Simulation summary

With DD-RSH-CAM, we obtain for Al4CO4 (Cmc21) (+0.75% uniaxial strain along [001]) a computed band gap of 6.7 eV.
With SCAN0, we obtain for NaScBi2O6 (R3) (+3% biaxial strain in the (0001) plane, other dimensions held) a computed band gap of 2.3 eV.
Calculations on monoclinic Bi₂SnIn₂ (C2/m, monoclinic) (+0.5% biaxial strain in the (100) plane) with PBEsol yield a computed band gap of 0.0 eV.
With r²SCAN50, we obtain for tetragonal PbZnAg₂S₄ (I4̄, tetragonal) a computed band gap of 3.1 eV.
Calculations on rhombohedral In₄BNP₄ (R3m, rhombohedral) with TPSS yield a computed band gap of 0.0 eV.
With r²SCANh, we obtain for tetragonal SrNa₂AsF (P4/mmm, tetragonal) a computed band gap of 1.5 eV.
With HSE12s, we obtain for Ti4N (Cmmm) a computed band gap of 0.0 eV.
With HSE12s, we obtain for MgHfPtZn (F-43m) (+1.5% biaxial strain in the (001) plane) a computed band gap of 0.0 eV.
In the lab, PbS0.5Se0.5 (alloy, Fm-3m) shows a band gap of 0.33 eV (300 K). With HSE06, we obtain for rhombohedral Pb₂SSe (R3̄m, rhombohedral) a computed band gap of 0.8 eV.
In the lab, unstrained CaO (Fm-3m) shows a band gap of 7.0 eV. Calculations on hexagonal CaO (calcium oxide) (P6₃/mmc, hexagonal) (+1.5% biaxial strain in the (0001) plane) with HISS yield a computed band gap of 5.5 eV.
Calculations on tetragonal InF (indium monofluoride) (I4/mmm, tetragonal) with HSE06 yield a computed band gap of 1.4 eV.
Calculations on Cd4Bi2O (I4/mmm) with r2SCAN yield a computed band gap of 0.0 eV.
Calculations on tetragonal ZnRh₂Cu (I4̄m2, tetragonal) with HSE06 yield a computed band gap of 0.0 eV.
With HSE06, we obtain for hexagonal Al₂Pt₄TiY (P6̄m2, hexagonal) a computed band gap of 0.0 eV.
With mTASK, we obtain for Zn2WO4 (C2/c) a computed band gap of 1.9 eV.
Calculations on orthorhombic PtCs₂Cl₂Br₂ (Pmm2, orthorhombic) (-3% biaxial strain in the (001) plane) with vdW-DF3-opt2 yield a computed band gap of 1.6 eV.
With HSE06, we obtain for CaBr2 (Fm-3m) a computed band gap of 5.1 eV.
Experimentally, unstrained VC0.5 (alloy, orthorhombic, Pbcn) has a band gap of 0 eV (a metal, no gap). With HISS, we obtain for trigonal CV₂ (P3̄m1, trigonal) (+1.2% uniaxial strain along [11-20]) a computed band gap of 0.0 eV.
Calculations on monoclinic SnHgCu₂Te₃Se (Cm, monoclinic) with HISS yield a computed band gap of 0.7 eV.
Calculations on monoclinic RbAsS₂ (Cc, monoclinic) with optPBE-vdW yield a computed band gap of 1.9 eV.
With HSE06, we obtain for RbLi2As (R3m) a computed band gap of 0.8 eV.
Calculations on rhombohedral SrBaPBr (R3m, rhombohedral) with HSE06 yield a computed band gap of 2.2 eV.
With HSEsol, we obtain for tetragonal IrCrTa₂ (P4/mmm, tetragonal) a computed band gap of 0.0 eV.
Calculations on tetragonal ZnPd₂Hf₃ (P4mm, tetragonal) with PBEsol+SOC yield a computed band gap of 0.0 eV.